Computed values

[PBE+U] CuCoMn3O6 [R-3c]: cell volume per atom = 12 Å³/atom
[GGA-PBEsol] monoclinic Ga4N2PAs [Pm], (010)-plane biaxial strain: +2.4%: largest P–ligand distance in the first coordination shell = 2.439 angstrom, strain perpendicular to the (010) plane = -1.867 %
[r2SCAN meta-GGA] trigonal Al6NP2As3 [P3m1]: theoretical band gap = 0.6 eV
[r2SCAN meta-GGA] CdZnTe2 [P3m1], +1.6% biaxial strain in the (0001) plane: conduction-band effective mass = 0.11 m₀
[SevenNet-0+D3(BJ) (machine-learned potential)] trigonal In3ScO6 [P-3m1]: bulk modulus = 155 GPa
[MACE-MPA-0 (machine-learned potential)] PbSiCTe [R3m], at 2 GPa: cell volume per atom = 26 Å³/atom
[PBE+D3(BJ)] zinc-blende BeSe [F-43m], uniaxial [111] strain of -1.2% (remark: without LO-TO splitting): highest phonon wavenumber at q = 0 (without LO–TO splitting) = 531 1/cm; vs lab value: BeSe (F-43m): highest zone-centre phonon = 501 cm⁻¹ (film, Raman scattering)
[GGA-PBEsol] cubic AlSc3N4 [P-43m], uniaxial [110] strain of +1.5%, laterally clamped: minimum optical phonon frequency ω_min at the Γ point (imaginary modes negative) = 221.2 1/cm
[MACE-MPA-0 (machine-learned potential)] spinel Sn3N4 [Fd-3m]: energy difference ΔE with respect to the P31c phase = -119.8 meV atom⁻¹
[GLLB-SC] orthorhombic GeTiO4 [Pmn2_1], lattice fixed to that of GeSiO4: hole conductivity effective mass (directional harmonic mean) = 1.835 m₀
[r2SCAN meta-GGA] hexagonal SiC [P-6m2] (remark: doubtful: it includes the strain energy of another functional's geometry): enthalpy of formation = 1.1 eV per atom; vs lab value: SiC (cubic, beta, F-43m): formation enthalpy = -65.3 kJ/mol (298.15 K)
[PBE+U] tetragonal TiZrHf2S8 [I-4]: cell volume per atom = 21 Å³/atom
[PET-OMAD-S (machine-learned potential)] monoclinic NaOH, uniaxial [010] strain of +3%, laterally clamped (remark: without LO-TO splitting): highest phonon wavenumber at q = 0 (without LO–TO splitting) = 3670 1/cm
[DFT-LDA] tetragonal HfGeO4 [I-4m2]: total (electronic + ionic) dielectric constant = 11
[SevenNet-l3i5 (machine-learned potential)] CoPt3Si4 [Pm] (remark: without LO-TO splitting): highest phonon wavenumber at q = 0 (without LO–TO splitting) = 402 1/cm
[AM05] bcc Ta: average DOS within approximately ±0.2 eV of the Fermi level = 1.295 states/eV per atom, average Fermi velocity = 6.144 10⁵ m/s
[DFT-LDA] MgZn7O8 [Pm], -1.6% uniaxial strain along [010]: conduction-band effective mass = 0.18 m₀
[revTPSS] rhombohedral Ga2InAs3 [R3] (remark: doubtful: so small a gap may close between the k-points): theoretical band gap = 0.1 eV
[GGA-PBE] Heusler InMgNi2: c44 = 75.50 GPa, VRH Poisson's ratio = 0.344
[GGA-PBEsol] Li2PdH4 [I4/mmm]: conduction-band effective mass = 0.33 m₀
[rSCAN] orthorhombic MoW3Se6Te2 [Pmm2], [010], [001] shear strain component = +5.4%: hole conductivity effective mass (directional harmonic mean) = 0.899 m₀
[GGA-PBEsol] orthorhombic GeSiO4 [P2_12_12], (100)-plane biaxial strain: +2.4%, cell clamped out of plane (remark: without LO-TO splitting): highest phonon wavenumber at q = 0 (without LO–TO splitting) = 784 1/cm
[CHGNet 0.3.0 (machine-learned potential)] trigonal AlCuAg [P3m1], [1-100], [11-20] shear strain component = +4.5%: elastic strain energy = 2.428 meV atom⁻¹, shear component of the stress tensor = 1.176 GPa
[GGA-PBE] tetragonal Al2Fe3Mo3C2 [P-4m2]: lattice parameter a = 4.002 angstrom, cell parameter along the c axis = 7.914 angstrom, density ρ = 6.989 g/cm³, average nearest-neighbor distance ⟨dNN⟩ = 2.127 angstrom, shortest Mo nearest-neighbour distance = 2.001 angstrom, largest Mo–ligand distance in the first coordination shell = 2.071 angstrom
[DFT-LDA] rhombohedral InAlGa2O6 [R3], (0001)-plane biaxial strain: -3%: theoretical band gap = 2.6 eV
[GGA-PBEsol] monoclinic Cu2AgPt [C2/m]: mean bond length between the Ag site and its 12 nearest neighbours = 2.710 angstrom
[GGA-PBE] B1 LiH: average ε∞ = 4.427, mean long-wavelength refractive index = 2.104, signed birefringence (nε − nω) = 0.000; vs lab value: electronic permittivity = 3.6 (table mostly at 300 K), refractive index = 1.9847 (at 589.2 nm, 298 K, prism refraction)
[GGA-PBE] Ca2ScTaO6 [Pmm2]: theoretical band gap = 2.9 eV
[PET-OMat-S (machine-learned potential)] trigonal PdPtNa4C4 [P-3m1]: cell volume per atom = 19 Å³/atom
[GGA-PBE] rhombohedral V2TiSi2C5 [R3m]: cell volume per atom = 11 Å³/atom
[GGA-PBE] rhombohedral ZnMgO2 [R-3m], uniaxial [1-100] strain of +2%: cell volume per atom = 10 Å³/atom
[GGA-PBEsol] monoclinic Al9NbZr2 [C2/m]: theoretical band gap = 0.0 eV